Q: What does PBE give for B2 Ni1 V1 (space group Pmma)?
A: The incompressibility is 253 GPa.

Task: estimate the r2SCAN result for Al1 Fe4 Ge3 (space group R3).
Answer: incompressibility 130 GPa

Q: What does r2SCAN give for Ga1 O4 V1 (space group C2/m)?
A: The incompressibility is 160 GPa.

Q: What does r2SCAN give for F6 K2 Na1 Sb1 (space group Fm$\bar{3}$m)?
A: The incompressibility is 40 GPa.

Task: estimate the r2SCAN result for As2 Ba1 Cu1 Zn1 (space group I$\bar{4}$m2).
Answer: incompressibility 59 GPa

Q: What does r2SCAN+rVV10 give for NaMn2CrO6 (space group P63/mcm)?
A: The incompressibility is 71 GPa.

Q: What does r2SCAN give for Ag2 In1 Y1 (space group Fm$\bar{3}$m)?
A: The incompressibility is 85 GPa.

Q: What does r2SCAN give for BC6 (space group R-3m)?
A: The incompressibility is 391 GPa.

Q: What does r2SCAN give for Hf1 Si1 Te1 (space group P4/nmm)?
A: The incompressibility is 41 GPa.

Q: What does r2SCAN+rVV10 give for B1 Li3 O3 (space group Pnma)?
A: The incompressibility is 66 GPa.

Task: estimate the r2SCAN+rVV10 result for B2 O3 (space group C2/c).
Answer: incompressibility 60 GPa
Experiment gives B2 O3 (amorphous) a bulk modulus of 13 GPa (adiabatic).

Task: estimate the r2SCAN result for Pd2 Rh1 Zn3 (space group P4/mmm) (no spin).
Answer: incompressibility 172 GPa

Q: What does r2SCAN give for Al2 Mg1 Ni1 (space group Cmcm)?
A: The incompressibility is 94 GPa.

Task: estimate the r2SCAN result for Al1 Li2 Mo1 (space group P4/nmm).
Answer: incompressibility 30 GPa

Task: estimate the r2SCAN+rVV10 result for CsTlCl3 (space group Fm-3m).
Answer: incompressibility 23 GPa

Task: estimate the r2SCAN result for PaAs (space group Fm-3m).
Answer: incompressibility 123 GPa

Q: What does r2SCAN give for Gd3ZnGa2Al3 (space group P-62m)?
A: The incompressibility is 74 GPa.

Task: estimate the r2SCAN result for Co1 Ru1 Ta2 (space group Fm$\bar{3}$m).
Answer: incompressibility 238 GPa

Task: estimate the r2SCAN result for Be1 Co1 Os1 (space group Imma).
Answer: incompressibility 306 GPa

Q: What does r2SCAN give for As4 Mo1 Rb2 Ru3 (space group C222)?
A: The incompressibility is 39 GPa.

Task: estimate the r2SCAN result for B4 Co2 V1 (space group P4$_2$/mmc).
Answer: incompressibility 311 GPa

Task: estimate the r2SCAN result for BaTiO3 (space group Amm2).
Answer: incompressibility 119 GPa
Experimentally, BaTiO3 (Amm2) has a bulk modulus of 116 GPa (orthorhombic perovskite, 225 K, high-pressure neutron powder diffraction).

Task: estimate the PBE result for CrMn (space group Pm-3m).
Answer: incompressibility 243 GPa

Q: What does r2SCAN give for Mn1 Rh2 Si1 (space group R$\bar{3}$m)?
A: The incompressibility is 207 GPa.

Q: What does r2SCAN+rVV10 give for O2 Se1 (space group Ama2)?
A: The incompressibility is 32 GPa.

Q: What does PBE give for NaSrYI6 (space group P-31c)?
A: The incompressibility is 11 GPa.

Task: estimate the r2SCAN result for Ga1 Mn3 N1 (space group Pm$\bar{3}$m).
Answer: incompressibility 109 GPa

Task: estimate the r2SCAN+U result for Co2Pa2O7 (space group Fd-3m).
Answer: incompressibility 176 GPa

Q: What does r2SCAN give for B1 K1 O4 Si1 (space group P321)?
A: The incompressibility is 35 GPa.

Q: What does r2SCAN give for Al1 Ga1 O3 (space group R$\bar{3}$)?
A: The incompressibility is 245 GPa.

Task: estimate the r2SCAN result for CsCl-type NiBe.
Answer: incompressibility 199 GPa

Q: What does PBE give for Os2 Ta1 Zn1 (space group Fm$\bar{3}$m)?
A: The incompressibility is 259 GPa.